Computed values

Compound & Space group & Case & experiment & Functional & Remark & Result \\
\hline
Al3GaO6 & Cm & neutral Ga-on-Al antisite (site 3 of 3), 30-atom cell & Al3GaO6 (alloy, R-3c): band gap 7.88 eV (film, XPS energy-loss onset) & PBE+D3(BJ) & - & theoretical largest energy gap near the Fermi level 3.746 eV; theoretical E$_{LUMO}$ − E$_{HOMO}$ 3.746 eV \\
Sn$_{2}$Hg$_{2}$Ca$_{3}$Sr & P-4m2, no. 115 & - & - & GGA-PBE & - & V/N 29.7 Å^3/atom \\
dinickel boride & I4/mcm, no. 140 & (101) slab, 8.1 Å film & - & WC & - & density of electronic states g(E) within roughly 0.2 eV on either side of the Fermi level 0.634 states/eV per atom \\
Al$_{6}$NbTa & C2/m, no. 12 & Al-site Zn (next to 8 Al, 2 Nb and 2 Ta), 1 in 18 & - & GGA-PBEsol & - & density of electronic states g(E) within roughly 0.4 eV on either side of the Fermi level 0.203 states/eV per atom \\
β-disodium disulfide & - & (11-20) slab, 9.0 Å film & - & DFT-LDA & doubtful: it includes the strain energy of another functional's geometry & surface energy 0.51 J/m^2 \\
Bi$_{3}$Sb$_{3}$Se$_{4}$Te$_{5}$ & P1, no. 1 & neutral Se self-interstitial, 30-atom cell, from the pure elements & - & r2SCAN+D3(BJ) & - & E$_{form}$ 0.73 eV \\
NiFe$_{4}$ & Fmmm, no. 69 & (010) slab, 3.9 Å film & - & GGA-PBEsol & - & surface energy 2.64 J/m^2 \\
W$_{2}$Ta$_{2}$S$_{7}$Se & P3m1, no. 156 & - & - & optB88-vdW & - & density of electronic states g(E) within roughly 0.4 eV on either side of the Fermi level 0.327 states/eV per atom \\
YCu2Ge2 & I4/mmm & (100) surface, 8.0 Å film & - & GGA-PBEsol & - & surface energy 1.60 J/m^2 \\
Cs2PbGeI6 & Pmc21 & - & - & SevenNet-0 (machine-learned potential) & - & V/N 46.4 Å^3/atom \\
Mo$_{3}$S$_{4}$SeTe & Cm, no. 8 & neutral Se-on-S antisite (site 2 of 4), 27-atom cell & - & HSE06@PBE & - & theoretical largest energy gap near the Fermi level 1.244 eV; theoretical E$_{LUMO}$ − E$_{HOMO}$ 1.244 eV \\
GaInSSe & R3m, no. 160 & - & - & PET-OMAD-S+D3(BJ) (machine-learned potential) & - & V/N 23.4 Å^3/atom \\